## Pb3Ge7 in R3m, #160
DFT (LDA) results
D(E) averaged from about 0.2 eV below to about 0.2 eV above EF: 0.284 states/eV per atom

## B2 RuAl in Pm-3m, -3% uniaxial strain along [111]
DFT-PBEsol results
D(E) averaged from about 0.2 eV below to about 0.2 eV above EF: 0.754 states/eV per atom
average vF: 5.774 10⁵ m/s
intraband plasma frequency ωp (isotropic average): 7.984 eV
basal-plane Drude plasma energy ħω_p: 7.930 eV
Drude plasma frequency for light polarized along c: 8.091 eV
ρ × λ (directional average): 5.500 10⁻¹⁶ Ω m²

## Fe6ZnGe in P4/mmm, #123
BEEF-vdW results
D(E) averaged from about 0.2 eV below to about 0.2 eV above EF: 0.475 states/eV per atom
spin polarization near the Fermi level: -48.07 %
highest spin magnetic moment among all atomic sites: 2.498 Bohr magnetons

## TiSe2 in P42/mnm, #136
GFN1-xTB (tight binding) results
remark: doubtful: it relaxed to a cell whose proportions differ from the given one's by over 8%
D(E) averaged from about 0.2 eV below to about 0.2 eV above EF: 1.513 states/eV per atom

## TiAgZn2 in Fm-3m
PBEsol+SOC results
D(E) averaged from about 0.2 eV below to about 0.2 eV above EF: 0.622 states/eV per atom
average vF: 3.325 10⁵ m/s

## RuAl7 in Cmmm, #65
SG4 results
D(E) averaged from about 0.2 eV below to about 0.2 eV above EF: 0.470 states/eV per atom

## CoSi in Immm, #71, strained +3.38% in shear between [010] and [001]
AM05 results
D(E) averaged from about 0.2 eV below to about 0.2 eV above EF: 0.556 states/eV per atom
average vF: 3.020 10⁵ m/s

## Fe4Co5 in I4/mmm, on the lattice of Fe4Pd5
DFT-r2SCAN results
D(E) averaged from about 0.2 eV below to about 0.2 eV above EF: 0.809 states/eV per atom
spin polarization near the Fermi level: -62.39 %
highest spin magnetic moment among all atomic sites: 3.206 Bohr magnetons

## Ir2PdSi2 in P4/mbm, #127
r2SCAN+rVV10 results
D(E) averaged from about 0.2 eV below to about 0.2 eV above EF: 0.316 states/eV per atom

## ThSiSe in I4/mmm, +4.5% shear strain between [110] and [001]
optB88-vdW results
D(E) averaged from about 0.2 eV below to about 0.2 eV above EF: 0.171 states/eV per atom

## ordered Hf0.5Zr0.5Zn in Fm-3m, #225
DFT-PBEsol results
D(E) averaged from about 0.2 eV below to about 0.2 eV above EF: 0.254 states/eV per atom
average vF: 3.989 10⁵ m/s
intraband plasma frequency ωp (isotropic average): 2.046 eV
ρ × λ (directional average): 50.94 10⁻¹⁶ Ω m²

## Hg5Se4Te in R-3m
mTASK results
remark: doubtful
D(E) averaged from about 0.2 eV below to about 0.2 eV above EF: 0.372 states/eV per atom

## MgAg2Cu in I4/mmm, #139, -2.4% (110) biaxial strain
vdW-DF3-opt1 results
D(E) averaged from about 0.2 eV below to about 0.2 eV above EF: 0.290 states/eV per atom
average vF: 12.14 10⁵ m/s
strain energy: 9.165 meV atom⁻¹
mean biaxial stress (tension positive): -3.729 GPa

## MgTaCu2 in Pmmm, #47
DFT-r2SCAN results
D(E) averaged from about 0.2 eV below to about 0.2 eV above EF: 0.572 states/eV per atom
average vF: 5.837 10⁵ m/s
Hill-averaged shear modulus GH: 51.35 GPa
Young's modulus (Voigt–Reuss–Hill average): 134.5 GPa
VRH Poisson's ratio: 0.310
aggregate compressional wave velocity VP: 4.484 km/s

## Ga3AlP2Sb2 in P3m1, #156
DFT-r2SCAN results
D(E) averaged from about 0.2 eV below to about 0.2 eV above EF: 0.026 states/eV per atom

## YRh2Sn in I4/mmm, #139, strained +3% in shear between [110] and [001]
DFT (LDA) results
D(E) averaged from about 0.2 eV below to about 0.2 eV above EF: 0.437 states/eV per atom
average vF: 4.960 10⁵ m/s

## Ta3In in P4/mmm, #123
DFT-r2SCAN results
D(E) averaged from about 0.2 eV below to about 0.2 eV above EF: 0.528 states/eV per atom
average vF: 4.020 10⁵ m/s
intraband plasma frequency ωp (isotropic average): 3.915 eV
Drude plasma frequency for light polarized along c: 3.110 eV
ρ × λ (directional average): 16.53 10⁻¹⁶ Ω m²
(ρλ)_ab: 14.07 10⁻¹⁶ Ω m²

## hexagonal Pd2Ge in P-62m, +5.4% shear strain between [0001] and [11-20]
DFT-r2SCAN results
D(E) averaged from about 0.2 eV below to about 0.2 eV above EF: 0.239 states/eV per atom
strain energy: 11.22 meV atom⁻¹
shearing stress (τ): 4.391 GPa

## TiNbMoPt in F-43m, #216, using the TiNbMoCo cell parameters
SCAN results
D(E) averaged from about 0.2 eV below to about 0.2 eV above EF: 0.805 states/eV per atom
average vF: 3.640 10⁵ m/s

## HfNb2Mo in P4/mmm, #123
LAK results
D(E) averaged from about 0.2 eV below to about 0.2 eV above EF: 1.139 states/eV per atom
average vF: 4.294 10⁵ m/s

## GdNiO3 in R-3c, #167
DFT-HSE06 results
D(E) averaged from about 0.2 eV below to about 0.2 eV above EF: 0.087 states/eV per atom
spin polarization near the Fermi level: 100 %
highest spin magnetic moment among all atomic sites: 6.871 Bohr magnetons

## AlB2-type CrB2 in P6/mmm, #191, strained +1.5% in shear between [1-100] and [11-20]
DFT-PBEsol results
D(E) averaged from about 0.2 eV below to about 0.2 eV above EF: 0.860 states/eV per atom
average vF: 2.692 10⁵ m/s
spin polarization near the Fermi level: 56.19 %
highest spin magnetic moment among all atomic sites: 0.545 Bohr magnetons
strain energy: 1.060 meV atom⁻¹
shearing stress (τ): 3.086 GPa
observed: CrB2 (P6/mmm): ordered moment = 0.5 μB (for Cr, in a cycloidal order, by neutron scattering, on a very thin sample)

## Y2ZnAl in Amm2, #38
DFT-HSE06 results
D(E) averaged from about 0.2 eV below to about 0.2 eV above EF: 0.609 states/eV per atom
average vF: 3.559 10⁵ m/s

## Pt3Pd in I4/mmm, -1.5% biaxial strain in the (001) plane
AM05 results
D(E) averaged from about 0.2 eV below to about 0.2 eV above EF: 1.780 states/eV per atom
average vF: 3.358 10⁵ m/s
strain energy: 5.482 meV atom⁻¹
mean biaxial stress (tension positive): -4.207 GPa